crystal & symmetry & system & method & result & measured \\
\hline
MoSi2-type PdZr$_2$ (110) & - & - & r2SCAN+rVV10 & surface formation energy 2.08 J m⁻² & - \\
Sc(OH)$_3$ (scandium trihydroxide) & #148 & - & HSE06 & cell volume per atom 8.7 Å^3/atom & - \\
ordered ZnTe$_{0.5}$S$_{0.5}$ & #8 & - & HSE06 & computed minimum direct band gap 2.15 eV; computed band gap in the presence of spin-orbit coupling 2.03 eV & ZnTe0.5S0.5 (alloy): band gap 2.36 eV \\
FeScGe & #189 & spin polarisation off & r2SCAN & heat of formation -0.39 eV/atom & - \\
Cu$_4$Li$_3$ & #146 & - & r2SCAN & shear modulus G 30 GPa; elastic modulus 79 GPa & - \\
Ca$_5$Si$_2$N$_6$ & #12 & - & HSE06 & HSE06 minimum same-k energy spacing from the lowest conduction band to the next near the conduction band minimum (up to 5 eV) 0.10 eV & - \\
DyNaSe$_2$ & #166 & - & r2SCAN+rVV10 & mass per unit volume 5.70 g/cm3; formation energy ΔE$_{cp}$ relative to the most competing phases -151 meV/atom & - \\
Ba$_2$Ge$_2$Se$_5$ & #62 & neutral Ba vacancy, in the barium-rich limit & r2SCAN & formation energy 6.53 eV & - \\
ScTe (scandium monotelluride) & #194 & - & r2SCAN+rVV10 & cell volume per atom 25.1 Å^3/atom & volume 24.71 Å³/atom (293 K, diffraction) \\
ordered Zr$_{0.5}$Ti$_{0.5}$B & #38 & - & r2SCAN & cell volume per atom 12.1 Å^3/atom & - \\
Rb$_4$OBr$_2$ & #139 & - & r2SCAN+rVV10 & heat of formation -1.62 eV/atom & - \\
PdGeSb & Pbca & - & r2SCAN & net magnetic moment μ 0.00 μ_B/atom & - \\